Formula & Space group & System & Method & Remark & Result & observed \\
\hline
BiVS4 & P-6m2, #187 & Sn-for-Bi substitution (Sn_Bi), 1 in 4 & LDA & - & mean density of states in a window of roughly ±0.4 eV centred on E_F 0.674 states/eV per atom; total spin moment per cell 0.000 μB; largest on-site spin moment 0.000 μB & - \\
ScInGe2O7 & C2, #5 & - & PBE & - & mass per unit volume 4.780 g/cm³; mean distance to the closest neighbouring atom 1.833 Å; a 6.723 Å; lattice parameter b 8.876 Å; unit-cell parameter c 4.982 Å; β angle of the conventional unit cell 102.9 ° & - \\
Ge5Si & Cm, #8 & under +1% of biaxial strain in the (001) plane & PBEsol & - & a 6.889 Å; lattice parameter b 12.09 Å; unit-cell parameter c 4.036 Å & - \\
β-gallia & - & (100) surface plane, 6.0 Å film & PBE & - & CBM depth below vacuum 4.9 eV & electron affinity 4 eV (single crystal, (100) face, photoemission spectroscopy) \\
In2Al2S5O & C2 & - & PBEsol & - & E_form -1.0 eV/atom & - \\
ε-gallium(II) telluride & - & 2D sheet, 3 layers & PBE+D3(BJ) & - & mean distance to the closest neighbouring atom 2.563 Å; z_max − z_min of the atomic positions 21.55 Å; mean interlayer spacing ⟨d⟩ 8.278 Å & - \\
VNbN2 & P-6m2, #187 & (11-20) surface plane, 8.5 Å film & LDA & doubtful: it includes the strain energy of another functional's geometry & surface formation energy 3.5 J/m2 & - \\
orthorhombic yttrium orthochromite & - & (001) surface plane, 10.4 Å film & PET-OMat-S (machine-learned potential) & not the ground state & surface formation energy 1.5 J/m2 & - \\
PdPtS2 & - & (100) film, about 9 Å thick ({101} on the underlying tetragonal axes), with O for the outermost S & PBE & - & mean distance to the closest neighbouring atom 2.180 Å; z_max − z_min of the atomic positions 6.445 Å; separation between a replacement atom and the closest atom in the rest of the thin film 2.024 Å & - \\
HfZr2CN2 & P-3m1, #164 & neutral missing C atom (v_C), 24-atom cell, from the pure elements & PBE & doubtful: it includes the strain energy of another functional's geometry & formation enthalpy 1.6 eV & - \\
chalcopyrite cadmium germanium diarsenide & - & (110) surface plane, 12.6 Å film & PBEsol & - & CBM depth below vacuum 4.4 eV & - \\
sulvanite copper niobium sulfide & - & neutral missing Nb atom (v_Nb), 32-atom cell, from the pure elements & vdW-DF2 & - & formation enthalpy 5.6 eV & - \\
RuCo2NiSi8 & Cm, #8 & - & MACE-MPA-0 (machine-learned potential) & - & atomic volume 14 Å³ per atom & - \\
TaWMo2P4 & Amm2, #38 & neutral missing Mo atom (v_Mo) (site 2 of 2), 24-atom cell & r2SCAN & - & mean outward NN displacement Δr around the defect -0.036 Å; maximum atomic displacement in the host lattice 0.062 Å & - \\
MnFeNi2 & Pmmm, #47 & (110) surface plane, 8.3 Å film & optB88-vdW & - & mean density of states in a window of roughly ±0.2 eV centred on E_F 0.754 states/eV per atom; spin polarization P close to the Fermi level -48.63 %; largest on-site spin moment 3.872 μB & - \\
YOH & P4/nmm, #129 & - & PBE0@PBE & - & calculated E_gap 3.9 eV & YOH (fcc): optical gap 3.6 eV (film, direct allowed transitions, approximate value) \\